Task: estimate the HSE12 result for ordered Mg0.25Hg0.5Zn0.25Te (space group R3m).
Answer: calculated widest gap near the Fermi level 1.020 eV and calculated gap between filled and empty levels 1.020 eV

Q: What does r2SCAN give for AlNiCoNb (space group F-43m)?
A: The volume is 13 Å³/atom.

Task: estimate the r2SCAN result for ordered NaSbSe1.5S0.5 (space group Pm).
Answer: volume 25 Å³/atom

Task: estimate the LAK result for ordered Nb2Se1.5S1.5 (space group Pm).
Answer: density of states within about 0.4 eV of the Fermi level 0.445 states/eV per atom

Q: What does HSE06 give for FeTa(110) surface (space group Pm-3m) (10.7-Å-thick slab) (remark: doubtful: it includes the strain energy of another functional's geometry)?
A: The surface energy is 2.8 J/m2.

Q: What does r2SCAN give for HfTiAsP (space group P-6m2)?
A: The lattice constant a is 3.639 Å and the lattice constant c is 12.18 Å.

Task: estimate the r2SCAN+D4 result for AlIn2F6(010) surface (space group C2/m) (7.2-Å-thick slab) (remark: doubtful).
Answer: work function 5.6 eV

Q: What does LDA give for P substituting for Te (site 8 of 8) in TiHf2NbTe8 (space group P1) (1 in 16)?
A: The density of states within about 0.4 eV of the Fermi level is 0.442 states/eV per atom.

Q: What does PET-OMat-S (machine-learned potential) give for NbTa2CN2(11-20) surface (space group P3m1) (4.4-Å-thick slab)?
A: The surface energy is 2.7 J/m2.

Task: estimate the r2SCAN+rVV10 result for Mn2CrSbO6 (space group P2_1/c) (remark: not the ground state).
Answer: largest spin moment on one atom 4.355 μB
As measured, Mn2CrSbO6 (P21/c) has an ordered moment of 4.8 μB (for Mn, 2 K, neutron powder diffraction).

Task: estimate the r2SCAN result for a Cd-on-W substitution (CdW) (6-fold site) in pentatungsten trisilicide (W5Si3) (space group C2/c) (1 out of 20).
Answer: substitution energy 3.1 eV

Task: estimate the HSE06 result for the (100) surface of SrLa4Pt4 (space group I4/m) (14.3 Å film).
Answer: calculated band gap 0.0 eV

Task: estimate the HSE06 result for Sc substituting for Sr in Sr3Al3Ge2SbO14 (space group P321) (1 in 6) (remark: doubtful: it includes the strain energy of another functional's geometry).
Answer: substitution energy 1.8 eV

Task: estimate the TPSS result for ordered Mg0.5Cd0.5S(010) surface (space group Pna2_1) (8.1-Å-thick slab) (remark: doubtful: it includes the strain energy of another functional's geometry).
Answer: surface energy 0.4 J/m2

Q: What does r2SCAN give for Heusler SnPd2Er?
A: The magnetic moment is 0.7 μB/atom.

Q: What does PBEsol give for As substituting for O (site 1 of 6) in Zn2BiVO6 (space group P-1) (1 in 24)?
A: The net spin moment of the cell is 1 μB and the largest spin moment on one atom is 0.282 μB.

Q: What does HSE06 give for ordered SnAs0.8P0.2(100) surface (space group I4/mmm) (4.0-Å-thick slab)?
A: The work function is 5.3 eV.

Q: What does HISS give for Pd substituting for Pt in Ir3Pt (space group P4/mmm) (1 in 8)?
A: The density of states within about 0.4 eV of the Fermi level is 0.772 states/eV per atom.

Task: estimate the PBEsol result for Sc3O(11-20) surface (space group P6_322) (11.1-Å-thick slab).
Answer: surface energy 1.6 J/m2

Q: What does LDA give for Nb4SrLi3O12 (space group Im-3)?
A: The density of states within about 0.4 eV of the Fermi level is 0.145 states/eV per atom.

Q: What does r2SCAN give for AlInNSb (space group P3m1)?
A: The density of states within about 0.4 eV of the Fermi level is 0.188 states/eV per atom.

Task: estimate the PET-OMat-S (machine-learned potential) result for Nb3Ta2Ge (space group Cmmm).
Answer: formation energy -0.1 eV/atom

Task: estimate the HSE06 result for L21 AlCo2Zr(110) surface (6.4-Å-thick slab) (remark: doubtful).
Answer: work function 3.8 eV

Q: What does mBJ give for Na3BaSr2AsSb2 (space group Amm2)?
A: The hole mass (harmonic mean over directions) is 0.355 m_e.

Q: What does HSE06 give for a neutral La vacancy in LaPtSn (space group P31m) (27-atom cell)?
A: The density of states within about 0.4 eV of the Fermi level is 0.310 states/eV per atom.

Task: estimate the PET-MAD-S 1.6 (machine-learned potential) result for ordered MgS0.5Se0.5 (space group I-42d).
Answer: volume 24 Å³/atom

Q: What does HSE06 give for Cd3AsCl2Br (space group Pm)?
A: The calculated widest gap near the Fermi level is 1.661 eV and the calculated gap between filled and empty levels is 1.661 eV.

Q: What does mBEEF give for a Br-on-P substitution (BrP) in Y6SbP2Se3 (space group P-1) (1 out of 6) (remark: doubtful: it includes the strain energy of another functional's geometry)?
A: The substitution energy is 1.8 eV.

Q: What does HISS give for NbRb3S2Te2 (space group Fmm2)?
A: The shear modulus (Hill average) is 5.73 GPa, the Young's modulus (Hill average) is 14.97 GPa, the highest zone-centre vibration of the computed cell is 462.6 cm⁻¹, the Poisson's ratio (Hill average) is 0.306, the longitudinal speed of sound in a polycrystal is 2.408 km/s and the transverse speed of sound in a polycrystal is 1.273 km/s.

Q: What does PBEsol give for SnRuMn2(110) surface (space group F-43m) (8.6-Å-thick slab) (remark: doubtful)?
A: The density of states within about 0.2 eV of the Fermi level is 0.749 states/eV per atom, the spin polarisation near the Fermi level is 8.45 % and the largest spin moment on one atom is 3.413 μB.

Task: estimate the PBEsol result for a neutral Y-on-Pd antisite (YPd) in AlPd2Y (space group P6_3/mmc) (32-atom supercell).
Answer: density of states within about 0.4 eV of the Fermi level 0.557 states/eV per atom

Task: estimate the PBEsol result for a (10-10) slab of Zn2MgO3 (film thickness ~10 Å, {211}-oriented with respect to the parent cubic axes, Cd in place of the outermost Zn).
Answer: calculated band gap 0.0 eV